CdGeP2 chalcopyrite, (110) surface plane, film thickness 8.1 Å / r2SCAN / computed smallest valence-to-conduction band gap at the same k-point 1.220 eV; vs experimental value: bulk CdGeP2 (chalcopyrite, I-42d): band gap 1.8 eV (298 K)
CdO2Pb (P4mm, no. 99) / PBE0@PBE / computed smallest valence-to-conduction band gap at the same k-point 3.675 eV
CdO3Sn (C2/m, no. 12), (100) surface plane, film thickness 5.8 Å / PBE / computed smallest valence-to-conduction band gap at the same k-point 1.059 eV; vs experimental value: bulk CdO3Sn (Pnma): optical gap 3.0 eV (at an unstated temperature)
PbTe, (010) film, about 8 Å thick, with Se for the outermost Te / rSCAN / computed smallest valence-to-conduction band gap at the same k-point 1.002 eV